| Crystal | Space group | System | Method | Remark | Result | experiment |
|---|---|---|---|---|---|---|
| ZrInSn | Cmcm | - | r2SCAN meta-GGA | without LO-TO splitting | highest phonon wavenumber at q = 0 (without LO–TO splitting) 210 cm-1 | - |
| Ga2NSb | Pmc2_1 | pressurized to 6 GPa | DFT (PBEsol) | - | near-Fermi-level density of states (DOS, window half-width ≈ 0.2 eV) 0.226 states/eV per atom | - |
| SrSi2 | P-3m1 | - | DFT (PBEsol) | - | cell volume per atom 22.7 Å^3/atom | SrSi2 (P4332): volume 23.04 Å³/atom (diffraction) |
| Fe2AlSi | P4/mmm | biaxial ε_∥ = -1.2%, (100) plane | SCAN | - | near-Fermi-level density of states (DOS, window half-width ≈ 0.2 eV) 0.756 states/eV per atom; Fermi velocity averaged over the Fermi surface 2.980 10⁵ m/s; energy relative to the unstrained structure 5.552 meV atom⁻¹; mean biaxial stress (tension positive) -7.437 GPa | - |
| ZrGeO4 | I4_1/a | biaxial ε_∥ = +1.5%, (001) plane | rigid-ion Morse (force field) | - | cell volume per atom 10.7 Å^3/atom | unstrained ZrGeO4 (I41/a): volume 10.41 Å³/atom (diffraction) |
| NbNi4Ga | C2/m | biaxial ε_∥ = +2%, (010) plane | SevenNet-0 (machine-learned potential) | - | cell volume per atom 12.6 Å^3/atom | - |
| CBrN | Pmmn | pressurized to 6 GPa | DD-RSH-CAM | - | calculated smallest direct gap 7.693 eV | - |
| WAlO4 | Cmmm | biaxial ε_∥ = +2.4%, (010) plane | DFT (PBEsol) | without LO-TO splitting | highest phonon wavenumber at q = 0 (without LO–TO splitting) 818 cm-1 | - |
| Mg3HgTe4 | P-43m | - | PBEsol+D3 | - | softest optical mode frequency at q = 0 (negative if unstable) 27.44 cm-1 | - |
| Y3FeNi2 | P4/mmm | - | DFT (PBEsol) | - | bulk modulus B_0 96 GPa | - |
| Mg2Pd3Sn | P-3m1 | - | HSE06 hybrid DFT | - | near-Fermi-level density of states (DOS, window half-width ≈ 0.2 eV) 0.305 states/eV per atom | - |
| KYS2 | R-3m | - | r2SCAN meta-GGA | - | static relative permittivity 10.9 | - |
| Rb2ThPbSeS3 | Pm | - | r²SCAN+SOC | - | E_f -1.59 eV/atom | - |
| YTiPdCu | F-43m | - | SevenNet-0 (machine-learned potential) | - | softest optical mode frequency at q = 0 (negative if unstable) 70.37 cm-1 | - |
| Heusler HfPd2Sn | Fm-3m | biaxial ε_∥ = -0.8%, (001) plane | BEEF-vdW | - | cell volume per atom 18.3 Å^3/atom | - |
| ZrNbGe2Sb2 | P4mm | - | rev-vdW-DF2 | - | C33 215.6 GPa; C44 76.08 GPa; VRH Poisson's ratio 0.208; polycrystalline longitudinal sound velocity 5.190 km s⁻¹; transverse elastic wave velocity in the polycrystal 3.150 km s⁻¹; Debye temperature Θ_D from the average sound velocity 377.1 K | - |